DFT results

1. WSTe (space group C2/m): r2SCAN electronic density of states near the Fermi level (within about 0.2 eV) 0.312 states/eV per atom
2. NiPd₃In₂ (space group P3̄m1): AM05 atomic volume 15.5 A^3/atom
3. Mg₃N₂ (space group R3̄c): HLE16 mean electronic dielectric constant ε∞ 5.169, directionally averaged long-wavelength refractive index 2.273; vs observed: Mg3N2 (Ia-3): refractive index 2.3 (film, at 886 nm, spectroscopic ellipsometry)
4. P₄SeS (space group P1̄): r2SCAN+D3(BJ) ρ_calc 2.846 g/cm3, mean NN distance 2.204 angstrom, lattice constant a 5.698 angstrom, cell parameter along the b axis 6.482 angstrom, unit cell dimension c 7.974 angstrom, mean nearest-neighbour (NN) distance of selenium for a coordination number of 2 2.299 angstrom